DFT results

C8 Si7 Sn1 (R3m, #160), +0.5% isotropic strain within the (0001) plane by GFN1-xTB (tight binding) => reciprocal of the direction-averaged inverse hole effective mass 2.020 mₑ
Al7 P3 Sb4 (Imm2, #44) by PET-OMat-S (machine-learned potential) => softest optical mode frequency at q = 0 (negative if unstable) 46.24 cm⁻¹
Ga2 In1 O6 Sc1 (R3, #146), shear strain of +1.5% between the [1$\bar{1}$00] and [11$\bar{2}$0] directions by DFT (PBE) (remark: doubtful) => reciprocal of the direction-averaged inverse hole effective mass 1.772 mₑ
In8PAs6Sb (Pmm2) by PET-OMAD-S (machine-learned potential) => bulk modulus K 52 GPa
Ag2 Cd1 Mg1 (Fm$\bar{3}$m, #225) by RPBE => cell volume per atom 20 A^3/atom; vs observed: volume = 18.29 Å³/atom (diffraction)
Co2 Pd1 Si6 (P$\bar{3}$m1, #164) by PET-OMat-S (machine-learned potential) => softest optical mode frequency at q = 0 (negative if unstable) 74.94 cm⁻¹
As4 Ba1 La1 Pd4 (C2/m, #12) by SevenNet-l3i5 (machine-learned potential) => E$_f$ -0.8 eV/atom
C2GeSi (C2/m) by vdW-DF-cx => density of states within about 0.2 eV of the Fermi energy 0.239 states/eV per atom
YLuAl2O6 (I-42m) by DFT (PBE) => cell volume per atom 10 A^3/atom
fluorite-type LuH2 (Fm-3m) by optB88-vdW => density of states within about 0.2 eV of the Fermi energy 0.197 states/eV per atom, average Fermi velocity 7.056 10⁵ m/s
hexagonal close-packed Ti by SevenNet-0 (machine-learned potential) => softest optical mode frequency at q = 0 (negative if unstable) 58.17 cm⁻¹
Co1 H5 Li1 Sc1 (P4/nmm, #129), +1.5% isotropic strain within the (001) plane by PET-OMat-S (machine-learned potential) => cell volume per atom 8 A^3/atom
lithium niobite (LiNbO$_2$) by DFT (PBE) => cell volume per atom 10 A^3/atom; vs observed: volume = 9.66 Å³/atom (diffraction)
Cd1 Te3 Zn2 (Cmc2$_1$, #36) by PBEsol+D3(BJ) => calculated E$_{gap}$ 0.9 eV
Fe3 S4 (Fd$\bar{3}$m, #227) by DFT (PBE) => magnetization M 0.3 μB per atom; vs observed: net moment = 0.534 μB/atom (at 5 K, from the saturation magnetisation, on a powder of microcrystals)
Al1 In1 O3 (R$\bar{3}$c, #167), +1% isotropic strain within the (0001) plane by DFT (PBE) => relative change in the (0001) interplanar spacing -0.575 %
Mo4 Se1 Te7 (Pm, #6) by HSE06@PBE => calculated min. direct gap 1.264 eV
ZnGeN2 (R3m) by DFT (PBE) => elastic stiffness coefficient c$_{44}$ 67.85 GPa
C2 Hf1 Si1 (P6$_3$mc, #186), +1.5% isotropic strain within the (0001) plane by DFT (PBE) (remark: doubtful) => ⟨ε$_∞$⟩ 11.38, long-wavelength index of refraction (isotropic average) 3.374
Hg1 Ni2 Si1 (P4/mmm, #123) by DFT (PBE) => softest optical mode frequency at q = 0 (negative if unstable) 57.26 cm⁻¹
Al1 Ga3 N4 (Pmm2, #25) by PBE+D3(BJ) => cell volume per atom 13 A^3/atom
RhCo (R-3m), +3.6% biaxial strain in the (11-20) plane, other dimensions held by LAK => density of states within about 0.2 eV of the Fermi energy 0.805 states/eV per atom, average Fermi velocity 4.735 10⁵ m/s, electron spin polarization in an energy window around E$_F$ -58.12 %, max. atomic spin moment m$_s$ 2.223 μB
Cd1 O2 Zn1 (P3m1, #156) by B3LYP => calculated E$_{gap}$ 1.5 eV
Ru3NiRh2Al6 (Cmmm) by DFT (LDA) (remark: doubtful: it includes the strain energy of another functional's geometry) => E$_f$ -0.8 eV/atom
Bi1 Cu1 Te2 (P$\bar{4}$m2, #115) by SevenNet-0 (machine-learned potential) => cell volume per atom 34 A^3/atom
Cd1 Te4 Zn3 (P6$_3$mc, #186) by DFT (LDA) => reciprocal of the direction-averaged inverse hole effective mass 0.200 mₑ
C1 Si1 (P3m1, #156) by SevenNet-l3i5 (machine-learned potential) => cell volume per atom 10 A^3/atom; vs observed: C1 Si1 (51-layer polytype, R3m): volume = 10.34 Å³/atom (diffraction)
Al2 As1 P1 (Cm, #8) by DFT (PBEsol) => cell volume per atom 22 A^3/atom
As2 B3 Ga1 N2 (P3m1, #156), in the GaB$_3$N$_2$P$_2$ lattice by DFT (PBE) => calculated E$_{gap}$ 0.0 eV
MoMnCdAl9 (P-6m2) by PET-OMat-S (machine-learned potential) => E$_f$ 0.0 eV/atom
awaruite (FeNi$_3$), uniaxially strained by +0.5% along [001] by EAM (force field) => strain energy per atom 0.191 meV atom⁻¹, uniaxial stress (tension positive) 1.180 GPa
Al3 As3 Ga1 P1 (R3m, #160), -1% isotropic strain within the (0001) plane by DFT (PBE) => electron effective mass m* 0.34 mₑ